Simulation summary

Within GW (G0W0 from r2SCAN), KH3F4 [R-3c, No. 167] is found to have a calculated smallest valence-to-conduction band separation at the same k-point of 13.15 eV, a quasi-particle pole strength at the valence band top of 0.83 and a quasiparticle weight at the conduction band minimum of 0.91. RbAgS [P63/mmc, No. 194] was studied in hybrid DFT (HSE06), where its calculated smallest valence-to-conduction band separation at the same k-point equals 1.43 eV and its calculated E_g^SOC equals 1.37 eV. Within hybrid DFT (HSE06), LiPaI6 [C2] is found to have a calculated smallest valence-to-conduction band separation at the same k-point of 2.46 eV, a calculated E_g^SOC of 2.17 eV and a calculated smallest direct gap including spin–orbit coupling (SOC) of 2.21 eV. Within hybrid DFT (HSE06), BOS [P1, No. 1] is found to have a calculated smallest valence-to-conduction band separation at the same k-point of 3.32 eV and a calculated E_g^SOC of 2.13 eV. Within hybrid DFT (HSE06), AgNi2F6 [P42/mnm, No. 136] is found to have a calculated smallest valence-to-conduction band separation at the same k-point of 2.04 eV. Within DFT (r2SCAN), LiCaRuF6 [P-31c, No. 163] is found to have a calculated smallest valence-to-conduction band separation at the same k-point of 0.89 eV. Within hybrid DFT (HSE06), GeSb4S7 [P21/m, No. 11] is found to have a calculated smallest valence-to-conduction band separation at the same k-point of 1.75 eV, a calculated E_g^SOC of 1.59 eV and a calculated smallest direct gap including spin–orbit coupling (SOC) of 1.71 eV. Within hybrid DFT (HSE06), Sr3SnH2 [Cmcm, No. 63] is found to have a calculated smallest valence-to-conduction band separation at the same k-point of 0.56 eV, a calculated E_g^SOC of 0.52 eV and a calculated smallest direct gap including spin–orbit coupling (SOC) of 0.52 eV. Within hybrid DFT (HSE06), Cs2ReClF6 [C2/m, No. 12] is found to have a calculated smallest valence-to-conduction band separation at the same k-point of 1.79 eV. Within hybrid DFT (HSE06), Cu2PtO5 [C2/c, No. 15] is found to have a calculated smallest valence-to-conduction band separation at the same k-point of 1.03 eV. Within hybrid DFT (HSE06), SbS2 [C2/m, No. 12] is found to have a calculated smallest valence-to-conduction band separation at the same k-point of 2.08 eV, a calculated E_g^SOC of 1.69 eV and a calculated smallest direct gap including spin–orbit coupling (SOC) of 2.01 eV. Within hybrid DFT (HSE06), BiRhO3 [Cmcm] is found to have a calculated smallest valence-to-conduction band separation at the same k-point of 2.32 eV, a calculated E_g^SOC of 1.90 eV and a calculated smallest direct gap including spin–orbit coupling (SOC) of 2.28 eV. When BiRhO3 (Pnma) is measured, the band gap is 1.3 eV (powder, diffuse reflectance).